First-principles data

When intermetallic AuPb4 (Ccce) is calculated with EAM (force field) (remark: without LO-TO splitting), the top zone-centre optical mode is 97 cm-1.
We ran PET-OMat-S (machine-learned potential) on a 2D sheet of indium(II) telluride (InTe) (+1% biaxial strain in its plane) (remark: without LO-TO splitting) and found that its top zone-centre optical mode is 190 cm-1.
We ran PW91 on intermetallic ScCu2 (I4/mmm) (remark: without LO-TO splitting) and found that its top zone-centre optical mode is 255 cm-1.
We ran MACE-MPA-0 (machine-learned potential) on PbCaHf2O6 (lead calcium hafnium oxide) (I-42m) (remark: without LO-TO splitting) and found that its top zone-centre optical mode is 776 cm-1.
We ran PET-MAD-S 1.6 (machine-learned potential) on NiSi (Pmmn) (remark: without LO-TO splitting) and found that its top zone-centre optical mode is 425 cm-1. Measurements on NiSi (Pnma) find a highest zone-centre phonon of 398 cm⁻¹ (film, Raman scattering at room temperature).
When O5 Sb1 Ta1 (I4mm) is calculated with SevenNet-l3i5+D3(BJ) (machine-learned potential) (remark: without LO-TO splitting), the top zone-centre optical mode is 998 cm-1.
When Hf1 O6 Si1 Zr1 (P3m1) is calculated with CHGNet 0.3.0 (machine-learned potential) (remark: without LO-TO splitting), the top zone-centre optical mode is 652 cm-1.
We ran GGA-PBEsol on cobalt monosilicide (CoSi) (Pm-3m) (on the lattice of OsSi) (remark: without LO-TO splitting) and found that its top zone-centre optical mode is 133 cm-1. Experiment gives unstrained CoSi (P213) a highest zone-centre phonon of 420 cm⁻¹ (single crystal, infrared reflectivity).
We ran GGA-PBE on Al3PAs2 (I-4m2) (-1.5% uniaxial strain along [100]) (remark: without LO-TO splitting) and found that its top zone-centre optical mode is 422 cm-1.
When HfWMo2N4 (hafnium tungsten molybdenum nitride) (P3m1) is calculated with MACE-MPA-0 (machine-learned potential) (remark: without LO-TO splitting), the top zone-centre optical mode is 565 cm-1.
When Ba1 O7 Si2 Zr1 (Imma) is calculated with SevenNet-l3i5+D3(BJ) (machine-learned potential) (remark: without LO-TO splitting), the top zone-centre optical mode is 913 cm-1.
When As1 Cd2 Mg1 P1 (P3m1) (+3.6% uniaxial strain along [11-20]) is calculated with GGA-PBEsol (remark: without LO-TO splitting), the top zone-centre optical mode is 230 cm-1.